DFT results

At the hybrid DFT (HSE06) level, rock salt gallium nitride shows a calculated direct band gap of 4.099 eV. Experiment gives GaN (wurtzite, P63mc) a band gap of 3.5 eV. According to rev-vdW-DF2, Ta2CdBr6 (space group No. 12) has a formation energy of -0.88 eV/atom. At the DFT (PBEsol) level, a V_Cd^0 center in Mg2CdZnO4 (space group No. 123) (32-atom cell, from the pure elements) shows a formation energy of 3.44 eV. According to BEEF-vdW, Sc3AsS2 (space group No. 12) has an atomic volume of 18.9 Å^3/atom. According to GW (G0W0@HSE06), BaCaP2 (space group P-6m2) has a calculated E_gap of 1.27 eV. At the PET-OMat-S (machine-learned potential) level, Ca3Zn2Si4 (space group No. 12) shows a formation energy of -0.44 eV/atom. At the AK13 level, a neutral Al vacancy (site 1 of 4) in ScAl4N5 (space group Cm) (50-atom cell) shows a total magnetization of the cell of 3.009 μB and a largest atomic spin magnetic moment of 0.579 μB. According to hybrid DFT (HSE06), a Mg_Ge center in zinc metagermanate (space group No. 62) (1 in 8) (remark: doubtful: it includes the strain energy of another functional's geometry) has a substitutional energy of 2.71 eV. At the DFT-LDA level, the (101) surface of Mo5Ir4Ni (space group P4/mmm) (10.8 Å film) (remark: doubtful: it includes the strain energy of another functional's geometry) shows a surface energy σ of 3.73 J m-2. According to DFT (PBEsol), LaSc2Ga2 (space group No. 139) has an atomic volume of 23.3 Å^3/atom. According to PET-OMat-S (machine-learned potential), the (110) surface of SrScAgSSe2 (space group Cmcm) (7.7 Å film) has a surface energy σ of 0.45 J m-2. According to HSEsol, a Na_Ca center (20-fold site) in Ca3Pd2Au7 (space group No. 12) (1 in 9) has a near-Fermi-level density of states (DOS, window half-width ≈ 0.4 eV) of 0.287 states/eV per atom.